Calculated properties

GGA-PBEsol predicts that monoclinic Sr3Pb3Nb4S16 (C2/m, #12) has a mean distance from the Sr site to its first shell of neighbours of 3.317 Å.
SevenNet-l3i5 (machine-learned potential) predicts that Pt2AuSn (Fm-3m) has a lowest optical phonon at the zone centre (negative if imaginary) of 91.36 cm⁻¹.
GGA-PBEsol predicts that ilmenite sodium antimonate (R-3, #148) (biaxially strained by +1% in the (0001) plane) has an energy relative to the unstrained cell of 2.105 meV/atom and a mean in-plane stress, positive in tension of 2.775 GPa.
r²SCAN predicts that trigonal Li2RhScO4 (P-3m1, #164) (at 7.5 GPa) has a calculated smallest direct gap of 1.772 eV.
DFT-LDA gives SnGe2Si3N8 (C2/m) (+1.2% uniaxial strain along [100]) an energy relative to the unstrained cell of 1.952 meV/atom and a uniaxial stress, positive in tension of 5.385 GPa.
DFT-LDA predicts that In4GaAlAs6 (Cm) (at 2 GPa) has a calculated band gap of 0.17 eV.
GGA-PBEsol predicts that ZrN (P63/mmc) (-1% uniaxial strain along [0001]) has a volume of 12.2 Å³ per atom. As measured, unstrained ZrN (Fm-3m) has a volume of 11.99 Å³/atom (diffraction).
HSE06@PBE gives CsTlF3 (Fm-3m) (+2% biaxial strain in the (001) plane, other dimensions held) a calculated smallest direct gap of 3.543 eV.
RPBE predicts that rhombohedral BaAl2SnO6 (R32, #155) (at 7.5 GPa) has a calculated smallest direct gap of 0.434 eV.
PET-OMAD-S (machine-learned potential) predicts that In2AsP (P-4m2) (-2.4% biaxial strain in the (001) plane) has an energy relative to the unstrained cell of 7.946 meV/atom and a mean in-plane stress, positive in tension of -1.994 GPa.
r²SCAN predicts that monoclinic Ba2NiOF5 (C2/c, #15) has a largest spin moment on one atom of 1.150 μB.
GGA-PBEsol gives hexagonal AuCu4In3 (P-6m2, #187) (at 5 GPa) a volume of 16.2 Å³ per atom.
PET-OMat-S (machine-learned potential) gives WMoCo6 (P-6m2) (+1.6% biaxial strain in the (11-20) plane, other dimensions held) an energy relative to the unstrained cell of 9.784 meV/atom and a mean in-plane stress, positive in tension of 8.245 GPa.
GGA-PBEsol predicts that hexagonal MgIn2GeO6 (P-6m2, #187) (at 8 GPa) has a calculated band gap of 0.32 eV.
DFT-LDA gives rhombohedral ordered InTe0.5S0.5 (R-3m, #166) a density of states within about 0.2 eV of the Fermi level of 0.516 states/eV per atom and a mean Fermi velocity of 6.845 10⁵ m/s.
HSE06@PBE gives trigonal ordered MoS1.25Se0.75 (P3m1, #156) a calculated smallest direct gap of 1.676 eV.
GGA-PBE gives tetragonal SrNiAu2As (P4/nmm, #129) a volume of 21.0 Å³ per atom.
DFT-LDA gives NaCl-type zinc sulphide a volume of 15.3 Å³ per atom. Experimentally, ZnS (P63mc) has a volume of 19.81 Å³/atom (diffraction).
GGA-PBEsol gives orthorhombic ordered Sc2Hf0.5Zr0.5O5 (Amm2, #38) (biaxially strained by -0.5% in the (001) plane) a lattice constant a of 10.41 Å, a lattice constant b of 3.901 Å, a lattice constant c of 10.44 Å, a density of 4.776 g/cm³, a mean distance to the nearest neighbour of 2.033 Å and a shortest distance from Sc to its first shell of neighbours of 2.013 Å.
PET-OMat-S+D3(BJ) (machine-learned potential) gives α-lithium aluminum oxide (-0.5% [0001] uniaxial strain) an energy relative to the unstrained cell of 0.183 meV/atom and a uniaxial stress, positive in tension of -1.432 GPa.
PET-OMat-S (machine-learned potential) predicts that hexagonal ordered Cs3P0.5As0.5 (P-6m2, #187) has a volume of 49.9 Å³ per atom.
PET-OMAD-S (machine-learned potential) predicts that rock-salt NbC (Fm-3m) has a volume of 11.0 Å³ per atom. Experimentally, it has a volume of 11.16 Å³/atom (diffraction).
HSE06@PBE gives monoclinic ordered HfS1.5Se0.5 (Cm, #8) a calculated band gap of 0.85 eV.
r²SCAN predicts that trigonal CuZnO2 (P3m1, #156) (shear strain of +2.25% between the [1-100] and [0001] directions) has a mean distance to the nearest neighbour of 1.943 Å, a shortest distance from Zn to its first shell of neighbours of 1.941 Å and a longest distance from Zn to its first shell of neighbours of 2.008 Å.